Ag2 Ba1 O8 Te2 (#1) by r²SCAN -> volume 15.8 Å³/atom
molybdite (MoO3) by HSE06+D3 -> bulk modulus in HSE06 51 GPa, shear modulus in HSE06 45 GPa, Young's modulus in HSE06 103 GPa
SeO (C2) by r²SCAN+rVV10 -> computed least direct gap 1.16 eV
Ba2SmMgN3 (C2/m) by r²SCAN -> volume 20.9 Å³/atom
Fe1 Li1 Se2 (#8) by r²SCAN+rVV10 -> computed band gap 0.81 eV
As1 In4 Sb3 (#215) by HSE06+D3 -> net moment 0.00 μB/atom
Cr2 Ge2 Ti1 Zr1 (#26) by r²SCAN -> largest atomic moment 2.83 μB, magnetisation 0.04 T, size of the spin polarisation at Fermi level 1 %
BiRuO3(OH)2 (Cc) by r²SCAN -> energy above competing phases 63 meV/atom
Dy1 Ni1 O4 Pt1 (#15) by r²SCAN+U -> density 10.02 g/cm³, energy above competing phases 112 meV/atom, states at Fermi level 0.36 per eV per atom
CuFeInO4 (P2/m) by r²SCAN+U -> density 6.05 g/cm³, energy above competing phases 33 meV/atom
Co2 O6 Sr3 (#64) by r²SCAN+U -> largest atomic moment 2.75 μB, magnetisation 0.00 T, lead of parallel spins over the best other order -182 meV per magnetic atom; vs measured: Co2 O6 Sr3 (R-3c): saturation moment per atom 0.4091 μB (powder, in a saturating field, SQUID magnetometry)
K1 Li3 S4 Ti1 (#215) by HSEsol -> net moment 0.00 μB/atom
Mo1 Nb11 Sb4 (#115) by r²SCAN -> density 9.15 g/cm³, energy above competing phases -2 meV/atom, cohesive energy 5.76 eV/atom, states at Fermi level 0.28 per eV per atom
NaV6O15 (Cm) by r²SCAN -> computed band gap 0.00 eV
Al4 In2 Mn3 Se5 Te7 (#25) by r²SCAN+rVV10 -> volume 29.7 Å³/atom
rock-salt ScN by r²SCAN -> density 4.30 g/cm³, energy above competing phases -280 meV/atom, cohesive energy 6.59 eV/atom; vs measured: density 4.21 g/cm³ (cubic, theoretical (fully dense) density), cohesive energy 6.7 eV per atom (rock-salt)
Fe7Ge (C2/m), (11-1) surface by r²SCAN+rVV10 -> surface energy 2.72 J/m2
Ge1 Mn2 Nb4 (#65) by r²SCAN -> largest atomic moment 3.03 μB, magnetisation 0.00 T, size of the spin polarisation at Fermi level 0.00 %, lead of parallel spins over the best other order -91 meV per magnetic atom
Cu2 F6 K1 (#46) by r²SCAN+rVV10 -> energy of formation -2.11 eV/atom
Fe1 O3 Ti1 (#9) by a study of an altermagnet's splitting in HSE06 (with r²SCAN+U's k-mesh correction) (remark: from a coarse k-mesh) -> mean altermagnetic splitting in HSE06 0.024 eV
Co1 H1 O2 (101) surface (#62), spin-restricted by r²SCAN+rVV10 -> ionization energy 5.21 eV
Ca1 K3 Te7 Y3 (#160) by r²SCAN+rVV10 -> net moment 0.00 μB/atom
Sc3Co3SnGe2 (P-62m) by r²SCAN -> volume 16.4 Å³/atom
N3 W2 (#194), spin-restricted by r²SCAN -> density 11.80 g/cm³, cohesive energy 6.25 eV/atom, states at Fermi level 0.371 per eV per atom